## monoclinic ScAl5N6 (C2/m), +1% [010] uniaxial strain
DFT-PBEsol results
V/N: 8.9 A^3/atom

## hexagonal ordered W0.5Mo0.5Se2 (P-6m2), under biaxial strain of -0.75% in the (0001) plane
DFT (LDA) results
V/N: 19.2 A^3/atom

## orthorhombic MnNiP (Pnma)
DFT-PBEsol results
remark: doubtful: it includes the strain energy of another functional's geometry
enthalpy of formation: -0.61 eV atom⁻¹

## LiLaBi2O7 (I-4m2)
DFT-r2SCAN results
remark: doubtful
density of states within about 0.4 eV of the Fermi energy: 0.078 states/eV per atom

## monoclinic ordered In0.8Al0.2N (C2/m)
DFT-PBEsol results
electron band mass: 0.11 m0

## rhombohedral CdSnS2 (R3m), -0.75% [1-100] uniaxial strain
PBE0@PBE results
theoretical band gap Eg: 0.96 eV

## cubic MoSb (Pm-3m)
vdW-DF-cx results
stiffness matrix element C44: 92.40 GPa
Poisson's ratio (Voigt–Reuss–Hill average): 0.272
vL (polycrystal): 5.467 km s⁻¹
transverse elastic wave velocity in the polycrystal: 3.060 km s⁻¹
Debye temperature from elastic constants: 387.8 K

## cubic In3BP4 (P-43m)
MS2 results
V/N: 21.3 A^3/atom

## MnNiF4 (Cmmm)
DFT-PBEsol results
enthalpy of formation: -1.98 eV atom⁻¹

## monoclinic ordered Ti0.5Hf0.5CoSi (P21/m)
DFT-PBEsol results
density of states within about 0.4 eV of the Fermi energy: 0.755 states/eV per atom

## Zr2CSi (Pmmn)
vdW-DF results
density of states within about 0.2 eV of the Fermi energy: 0.281 states/eV per atom

## rhombohedral CdZn6Se3Te4 (R3m), under biaxial strain of +1% in the (0001) plane
Stillinger-Weber (force field) results
E_strain: 1.908 meV atom⁻¹
avg. in-plane stress (+ = tension): 1.123 GPa

## cubic AgW2O6 (Fm-3m)
DFT-r2SCAN results
remark: doubtful: it includes the strain energy of another functional's geometry
enthalpy of formation: -1.92 eV atom⁻¹

## trigonal ordered Ga0.5Al0.5As0.5Sb0.5 (P3m1), pressure: 1 GPa
DFT-PBE results
theoretical band gap Eg: 0.18 eV

## orthorhombic PbAl2S4 (Cccm), under biaxial strain of +2% in the (001) plane
DFT-PBEsol results
V/N: 23.1 A^3/atom

## hexagonal GeSb4Te7 (P-3m1)
vdW-DF results
V/N: 35.2 A^3/atom

## B1 barium monosulfide
DFT-r2SCAN results
remark: without LO-TO splitting
ω_max(Γ): 146 cm-1
observed: highest zone-centre phonon 150 cm⁻¹ (infrared reflection TO mode)

## pseudocubic cadmium indium selenide
PBE0 results
theoretical band gap Eg: 2.46 eV
observed: band gap 1.55 eV (α, indirect, photoconductivity)

## tetragonal In6P5As (P-4m2)
DFT-PBEsol results
electron band mass: 0.03 m0

## YScO3 (R-3c), on the lattice of BiScO3
DFT-HSE06 results
theoretical minimum vertical band gap: 5.182 eV

## orthorhombic RuGe2 (Cmce), under biaxial strain of -1% in the (001) plane
BLYP results
V/N: 17.6 A^3/atom

## antifluorite dimagnesium stannide (Fm-3m)
LDA+SOC results
density of states within about 0.2 eV of the Fermi energy: 0.103 states/eV per atom

## HfTiNb2Si4 (Pm)
DFT-r2SCAN results
density of states within about 0.2 eV of the Fermi energy: 0.456 states/eV per atom

## orthorhombic RuNiAl2 (Cmmm)
PET-OMat-S (machine-learned potential) results
V/N: 12.8 A^3/atom

## trigonal CoZr3Ni2Si3 (P3m1), under biaxial strain of -1% in the (0001) plane
DFT-PBE results
V/N: 16.6 A^3/atom

## monoclinic MgYGaSnN4 (Pm)
DFT-PBE results
hole eff. mass (directional harmonic avg.): 2.427 m0

## hexagonal ordered Pt2Ge0.5Si0.5 (P-6)
MACE-MPA-0 (machine-learned potential) results
V/N: 15.3 A^3/atom

## cubic Cd2AgIn (F-43m)
vdW-DF-C09 results
density of states within about 0.2 eV of the Fermi energy: 0.353 states/eV per atom
⟨vF⟩: 13.07 10⁵ m/s

## tetragonal ordered Sn0.5Si0.5C (P-4m2), under biaxial strain of +0.8% in the (001) plane
revPBE results
theoretical minimum vertical band gap: 2.132 eV

## trigonal ordered Sc0.5Al0.5N (P3m1)
DFT-HSE06 results
theoretical minimum vertical band gap: 4.616 eV

## Ga2SeS, sheet, +2% biaxial strain in its plane
DFT-r2SCAN results
electron band mass: 0.20 m0

## tetragonal Cu2ZnSnS4 (copper zinc tin sulphide) (I-4), +1.5% [100] uniaxial strain
revPBE+D3(BJ) results
E_strain: 0.585 meV atom⁻¹
tension-positive uniaxial stress: 0.625 GPa